DFT results

Ti₂MoGa (#225) by r²SCANh → net magnetic moment μ 0.00 μB per atom
Sr₂GeO₄ (#33) by r²SCAN, for one domain at 0 K → abs(d_33) 6.2 pC/N
CsIO3 (R3m) by r2SCAN → calculated minimum direct energy gap 3.51 eV; vs lab value: band gap 4.2 eV (powder)
α-ZrNI by vdW-DF-cx → net magnetic moment μ 0.00 μB per atom
Na3Li4Mg3Cl13 (P63) by r²SCAN, for one domain at 0 K → abs(d_33) 8.5 pC/N
8H-ZnS by HSE06 → calculated band gap 3.39 eV; vs lab value: band gap 3.83 eV (8H)
Sb₂TeSe₂ (#160) by G0W0@r²SCAN → minimum direct gap from r²SCAN-based G₀W₀ 0.32 eV, difference between the direct and fundamental band gaps (G0W0 from r2SCAN) 0.00 eV
Sb₂SiPO₈Te(PO₄) (#11) by r²SCAN+rVV10 → V/N 13.2 Å3/atom
ScAl₃C₂O₂ (#166) by r2SCAN → enthalpy of formation -1.64 eV atom⁻¹
KCdSb (#62) by HSE06 → calculated minimum direct energy gap 0.69 eV
SbAsBr₆ (#159) by r²SCAN+D3 → calculated minimum direct energy gap 3.07 eV
Nb₂CCl₂ (#166) by r²SCAN+rVV10 → V/N 15.9 Å3/atom
RbSnP (P63mc) by HSE06 → calculated minimum direct energy gap 1.30 eV
Ba₂CdI₃Br₃ (#157) by r²SCAN+rVV10 → signed distance to the hull of all other phases (positive above) 139 meV atom⁻¹
BaB8O6 (C2/m), temperature: 300 by r2SCAN → lattice contribution to the thermal conductivity at 300 K, maximized over direction (Boltzmann equation, r2SCAN functional) 5.71 W/m·K, r2SCAN phonon thermal conductivity κ_ph in the direction of poorest heat conduction at 300 K 1.81 W/m·K, ratio of the largest to the smallest principal lattice thermal conductivity at 300 K calculated with r2SCAN 3.2, isotope-pure κ_ph at T = 300 K, averaged over directions (BTE, r2SCAN) 4.32 W/m·K, mean fractional phonon linewidth ⟨Γ/ω⟩ at T = 300 K from r²SCAN 4.1 %, fraction of the phonon thermal conductivity carried by interband tunneling at 300 K (r2SCAN BTE) 10 %
WSeS (#187) by rev-vdW-DF2 → D_calc 8.47 g cm⁻³, signed distance to the hull of all other phases (positive above) 12 meV atom⁻¹
Li₂GeTe₂ (#164) by r²SCAN+rVV10 → lowest zone-center optical phonon frequency 22 1/cm, maximum zone-center phonon frequency with LO-TO splitting 339 1/cm
Sn₂TeBr₂ (#166) by HSE06 → calculated minimum direct energy gap 1.60 eV
CuTlIn (#216) by anisotropic Eliashberg theory in PBEsol → critical temperature within the anisotropic Migdal–Eliashberg formalism 0.2 K
Cs₁₄Zr₇AsF₃₉ (#143) by r2SCAN → ε_inf 2.55, minimum optical vibrational frequency 23 1/cm, maximum zone-center phonon frequency with LO-TO splitting 567 1/cm, largest principal value of Z*(Zr) 11.30 e, largest principal refractive index 1.71
Ta4MoTe2 (I4/mmm) by r²SCAN+rVV10 → solar absorption efficiency of a flat surface 47 %, −ε_1/ε_2 at 633 nm 0.00, reflectivity at 633 nm 52 %
BaGe₃ (#194) by r2SCAN → solar absorption efficiency of a flat surface 47 %, −ε_1/ε_2 at 532 nm 0.00, reflectivity at 532 nm 54 %, luminous transmittance in daylight (10 nm film) 39 %, polarised reflectance contrast ΔR at 532 nm 29 points
Ti₅Sn₃Se (#193) by r2SCAN → calculated band gap 0.00 eV
Rb₂Al₂As₂O₇ (#164) by the Bethe-Salpeter equation (on r²SCAN's bands, from G0W0's gap) → calculated lowest dipole-allowed excitonic transition energy (using the G_0W_0 gap) 5.83 eV